DFT results

ZnCdSc4O8 in R3m, No. 160 by MACE-MPA-0 (machine-learned potential) -> energy of formation -2.93 eV/atom
Ga2Al6SiN7 in Fmm2, No. 42, short dopant–dopant distance by PBE (remark: doubtful: it includes the strain energy of another functional's geometry) -> interaction energy of the pair (negative for attraction) -3.921 eV
ordered W0.5Mo0.5S2, 2D slab, with +2% equibiaxial strain applied in the sheet plane by vdW-DF2 -> ionization energy 6.02 eV
LiSc2Pt in Fm-3m, No. 225 by PBEsol -> calculated band gap 0.00 eV
PbSe, (001)-oriented film, ca. 9 Å thick, outermost lead exchanged for barium by MS2 -> ionization energy 3.68 eV
HgZn4Se3Te2 in R3m, No. 160, (11-20)-oriented surface, 4.2 Å thick by PBEsol -> ionization energy 5.53 eV
simple cubic Ge, Sn_Ge center, 1 of 32 replaced by r2SCAN -> substitution energy 0.30 eV
rock salt AlN, (110)-oriented surface, 10.0 Å thick by LDA -> electron affinity 3.57 eV; vs measured: AlN (P63mc): electron affinity 1.9 eV
LaYO3 in P2/m, No. 10, neutral Y_i center, supercell of 30 atoms by PBEsol (remark: doubtful: the moment doesn't fit the electron count, so bands are partly filled on this k-mesh) -> net spin moment of the cell 1.111 μB, largest spin moment on one atom 0.464 μB
ordered Hf0.25Ti0.75O2 in P-4m2, No. 115 by PBE -> lattice constant a 3.859 Å, lattice constant c 9.926 Å
LiGaS2 in P3m1, No. 156 by PBEsol -> calculated smallest direct gap 0.542 eV; vs measured: LiGaS2 (orthorhombic Pna21): band gap 4.15 eV (single crystal, optical absorption)
SnP in P-3m1, No. 164, Bi_Sn center, 1 of 18 replaced by r2SCAN (remark: doubtful: it includes the strain energy of another functional's geometry) -> substitution energy 0.65 eV
ordered Hf0.5Ti0.5O2 in P4/nbm, No. 125 by PBEsol -> density 7.859 g/cm³, mean distance to the nearest neighbour 1.916 Å, lattice constant a 5.028 Å, lattice constant c 4.854 Å, mean distance from Ti to its 4 nearest neighbours 1.865 Å; vs measured: Hf0.5Ti0.5O2 (Pbcn): density 7.21 g/cm³
GeBi2Te4 in R-3m, No. 166, 2D slab, 2-layer slab by r²SCAN+rVV10 -> mean distance to the nearest neighbour 3.027 Å, height between the outermost atoms 25.03 Å, mean spacing of the layers 14.03 Å
ordered RbCl0.5I0.5 in P4/mmm, No. 123, (110)-oriented surface, 5.8 Å thick by revPBE+D3(BJ) -> surface energy 0.32 J/m2
RuSbAs in Pmn21, No. 31, ε_biaxial = -1%, strain plane (010) in the ordered-cell basis by HSE06@PBE -> calculated widest gap near the Fermi level 0.631 eV, calculated gap between filled and empty levels 0.631 eV
LaCo2C2 in I4/mmm, No. 139, neutral V_C center, supercell of 25 atoms by PBE -> density of states within about 0.4 eV of the Fermi level 0.463 states/eV per atom
Ta6InPb in Pm-3, No. 200 by PBEsol (remark: doubtful) -> density of states within about 0.4 eV of the Fermi level 1.100 states/eV per atom
YScCl2 in P2/m, sheet, 1 layer by LDA -> calculated band gap 0.00 eV
HfPtSe2Te2 in P3m1, No. 156, neutral V_Hf center, 24-atom host supercell, chemical potentials taken from the elemental phases by r²SCAN+rVV10 (remark: doubtful: it includes the strain energy of another functional's geometry) -> defect formation energy 5.11 eV
α-TiBr3, 2D slab, 1L by PBE+D3(BJ) -> cleavage energy 0.26 J/m2
chalcopyrite BeSiN2 by r2SCAN -> lattice constant a 4.055 Å, lattice constant c 8.121 Å
Ga4SbAs3 in P-43m, neutral Ga vacancy, 32-atom cell, from the pure elements by MACE-MPA-0 (machine-learned potential) -> defect formation energy 1.55 eV
FeCo4 in I4/mmm by PBE -> volume 11.1 Å³/atom
FeCoNi2 in Pmmm, No. 47, (110)-oriented surface, 6.0 Å thick by PBEsol -> surface energy 1.83 J/m2
Al2B3N5 in C2 by HSE06@PBE -> calculated smallest direct gap 5.189 eV
NbVN2 in Pmma, No. 51, neutral Nb_V center, supercell of 32 atoms by PBE -> density of states within about 0.4 eV of the Fermi level 0.336 states/eV per atom
AuAg5 in P-3m1, No. 164, Pd_Ag center (site 2 of 3), 1 of 20 replaced by PBE (remark: doubtful) -> density of states within about 0.4 eV of the Fermi level 0.259 states/eV per atom
Ta4WC5 in I4/m by PBE -> volume 11.1 Å³/atom
Pb2Be2MgS5 in C2/m by PBE -> shortest distance between two atoms 1.978 Å
B2 RuAl in Pm-3m, (110) surface, 8.5 Å film by r²SCAN+D3(BJ)+SOC (remark: doubtful: it includes the strain energy of another functional's geometry) -> surface energy 2.84 J/m2
α-cristobalite-like CO2 by PBEsol -> energy of formation -0.97 eV/atom